Simulation summary

Experiment gives Ti2CS (P63/mmc) a bulk modulus of 191 GPa (MAX phase).
Q: What does optB88-vdW give for Ti2CS MAX phase?
A: The bulk elastic modulus is 182 GPa.

In experiments on HfB2O5 (P21/c), the bulk modulus is 223 GPa (single crystal, synchrotron single-crystal X-ray diffraction in a diamond anvil cell).
Task: estimate the revTPSS result for HfB2O5 [P21/c].
Answer: bulk elastic modulus 231 GPa

Measurements on Mg(OH)2 (P-3m1) find a bulk modulus of 36.7 GPa (brucite (CdI2-type, trigonal), single crystal, 300 K, Brillouin spectroscopy).
Task: estimate the RPBE result for brucite Mg(OH)2 [P-3m1] (remark: it relaxed far from the starting structure).
Answer: bulk elastic modulus 17 GPa

Task: estimate the DFT (LDA) result for Ca4LaO(BO3)3 [Cm].
Answer: bulk elastic modulus 111 GPa